DFT results

At the SevenNet-l3i5 (machine-learned potential) level, UAsSe [I4/mmm, No. 139] shows an E_f of -0.96 eV per atom.
At the r2SCAN level, Cd5Be2S6Se [R3m, No. 160] shows an E_f of -0.80 eV per atom.
As measured, Mn3Si (Fm-3m) has a formation enthalpy of -136.8 kJ/mol. At the r2SCAN level, Mn3Si [Pm-3n] (remark: doubtful: the run may have ended in a false, metastable or unconverged electronic or spin state) shows an E_f of -0.05 eV per atom.
According to r2SCAN, LaCuAuGa2 [I-4m2] has an E_f of -0.60 eV per atom.
According to LDA, Ta2W6NbCr [Amm2, No. 38] (remark: doubtful: it includes the strain energy of another functional's geometry) has an E_f of 0.00 eV per atom.
In experiments on LuGa3 (Pm-3m), the formation enthalpy is -209 kJ/mol (high-temperature direct synthesis calorimetry). According to LDA, LuGa3 [Pm-3m] has an E_f of -0.54 eV per atom.
At the PBEsol level, Sr2Au2Bi [P4/mbm, No. 127] shows an E_f of -0.73 eV per atom.
According to rMS-RPBEl, C15 PuNi2 has an E_f of -0.39 eV per atom.
According to BEEF-vdW, Rb3KCu2Sb2 [Pm, No. 6] has an E_f of -0.34 eV per atom.
At the SevenNet-0 (machine-learned potential) level, Fe3CoPt2 [C2/m, No. 12] shows an E_f of -0.15 eV per atom.
According to SevenNet-0 (machine-learned potential), Pt8AgAu [P2/m, No. 10] has an E_f of 0.01 eV per atom.
According to GAM, InBiNb2O8 [I-4, No. 82] has an E_f of -1.88 eV per atom.
At the HSE06 level, Ta8Sn [I4/mmm, No. 139] shows an E_f of -0.05 eV per atom.
At the HSE06 level, K2MoOCl5 [I4mm, No. 107] (remark: doubtful: it includes the strain energy of another functional's geometry) shows an E_f of -1.65 eV per atom.
According to PET-OMat-S (machine-learned potential), Fe4IrGa5 [P4/mmm] has an E_f of -0.11 eV per atom.
According to r2SCAN, PdNiSi2 [P4mm, No. 99] has an E_f of -0.39 eV per atom.
At the rev-vdW-DF2 level, Ti5Se6 [R-3m, No. 166] shows an E_f of -0.99 eV per atom.
At the PET-OMat-S (machine-learned potential) level, Ti6Al2P [P-62m, No. 189] shows an E_f of -0.56 eV per atom.
According to r2SCAN+D3(BJ), Sr2Se3 [P-1, No. 2] has an E_f of -1.81 eV per atom.
According to BEEF-vdW, Hf2Mn3Fe [R-3m] (remark: doubtful: it includes the strain energy of another functional's geometry) has an E_f of -0.26 eV per atom.
According to PBEsol, HfFeNiSi2 [Cccm, No. 66] has an E_f of -0.78 eV per atom.
At the optPBE-vdW level, La4SnSiGe4 [P4/m, No. 83] shows an E_f of -0.72 eV per atom.
According to PET-MAD-S 1.6+D3(BJ) (machine-learned potential), Rb2Li2ZrS4 [C222, No. 21] has an E_f of -1.68 eV per atom.
At the HSE06 level, LiBa2CuAs2 [P-6m2] shows an E_f of -1.03 eV per atom.
At the HSE06 level, Ti4CoO8 [C2/m, No. 12] (remark: doubtful: it includes the strain energy of another functional's geometry) shows an E_f of -2.79 eV per atom.
At the PBEsol level, La2MnAlO6 [P4/mmm, No. 123] (remark: doubtful) shows an E_f of -3.00 eV per atom.
Experimentally, CdSiP2 (I-42d) has a formation enthalpy of -108.8 kJ/mol, or -0.2819 eV/atom. At the BLYP level, CdSiP2 [P-4m2] shows an E_f of -0.16 eV per atom.
At the PBEsol level, PtSbS [P213] shows an E_f of -0.45 eV per atom.
At the PBEsol level, Hf3CN2 [C2/m, No. 12] (C2/m chemical order, 50% hetero-pairs) shows an E_f of -1.71 eV per atom.
According to HSE06, Cd2Mg5S4Se3 [R3m, No. 160] (remark: doubtful: it includes the strain energy of another functional's geometry) has an E_f of -1.27 eV per atom.
At the r2SCAN level, RuAlO3 [R-3, No. 148] (remark: doubtful: it includes the strain energy of another functional's geometry) shows an E_f of -2.09 eV per atom.
At the MS-B86bl level, C12H8Br2AuN4 [P-1] (remark: doubtful: it includes the strain energy of another functional's geometry) shows an E_f of 0.10 eV per atom.